Simulation summary

Q: What does HSE06 give for CGe3PbSi3 in Amm2, No. 38 (lattice fixed to that of SnSi3CGe3)?
A: The D(E) averaged from about 0.2 eV below to about 0.2 eV above EF is 0.210 states/eV per atom.

Task: estimate the PBEsol result for Co2GeZn2 in P-3m1, No. 164 (ε = -2.4% along [11-20], all other strain components zero).
Answer: lowest optical-branch frequency at the BZ center (negative for an imaginary mode) 121.3 cm^-1

Task: estimate the MEAM (force field) result for rock salt niobium(IV) carbide (+2% (110) biaxial strain, out-of-plane dimension fixed).
Answer: total energy per atom referenced to zero strain 22.25 meV atom⁻¹ and average in-plane normal stress (+ tensile, − compressive) 14.35 GPa

Q: What does HSE06+D3(BJ) give for Ga2LuTe6Y in Cm, No. 8?
A: The theoretical VBM–CBM gap is 0.95 eV.

Task: estimate the PBEsol result for rhombohedral LaAlO3 in R-3c (-3% biaxial strain in the (0001) plane).
Answer: lowest optical-branch frequency at the BZ center (negative for an imaginary mode) -95.05 cm^-1, ε∞ (isotropic average) 4.837, long-wavelength refractive index n∞ averaged over polarisation directions 2.199 and signed birefringence (nε − nω) -0.006
Experiment gives unstrained LaAlO3 (R-3c) a refractive index of 2 (at 1240 nm, spectroscopic ellipsometry). Experiment gives unstrained LaAlO3 (perovskite, R-3c) an electronic permittivity of 4.51 (single crystal, FTIR reflectivity with factorized TO-LO fit).

Task: estimate the PBEsol result for Rb2Zn2OSe2 in C2/m.
Answer: directional harmonic mean hole mass ⟨1/mh*⟩⁻¹ 0.572 mₑ, shear modulus (VRH average) 18.55 GPa, polycrystalline Young's modulus (Hill) 46.31 GPa, highest Γ-point phonon frequency of the simulation cell 636.3 cm^-1, Poisson's ratio νH in the Hill approximation 0.248 and longitudinal wave speed cL in a polycrystal 3.391 km s⁻¹

Task: estimate the rSCAN result for AlCd3Ga2Sb3Te3 in Cm, No. 8 (remark: doubtful: it includes the strain energy of another functional's geometry).
Answer: E_form -0.37 eV/atom

Q: What does r2SCAN give for L1₂-ordered AgPt3 (ε = +2% along [110], all other strain components zero)?
A: The lowest optical-branch frequency at the BZ center (negative for an imaginary mode) is 110.5 cm^-1.

Task: estimate the MS2 result for Be5Se2Te3 in I-4m2, No. 119.
Answer: CBM effective mass 0.41 mₑ

Q: What does PET-OMat-S (machine-learned potential) give for LaRuCuB2 in I-4m2?
A: The average volume per atom is 14.7 Å^3/atom.

Task: estimate the PBEsol result for MgAs2O4 in C2/m.
Answer: ε∞ (isotropic average) 3.902 and long-wavelength refractive index n∞ averaged over polarisation directions 1.975

Task: estimate the rMS-RPBEl result for LiS2 in P21/c, No. 14.
Answer: theoretical VBM–CBM gap 0.79 eV

Task: estimate the rVV10 result for Pt4S5Se3 in P3m1, No. 156.
Answer: E_form -0.42 eV/atom

Q: What does r2SCAN give for AlCu2Rh in F-43m, No. 216?
A: The average volume per atom is 12.6 Å^3/atom.

Q: What does HSE06+D3(BJ) give for In2Ga2TeS5 in Cm?
A: The average volume per atom is 23.0 Å^3/atom.

Task: estimate the r²SCAN+D3(BJ) result for AgAuS2 in C2/m, No. 12 (+2% [100] uniaxial strain).
Answer: distance from silver to the furthest atom in its first coordination sphere 2.439 Å and ⟨ε⊥⟩ -0.467 %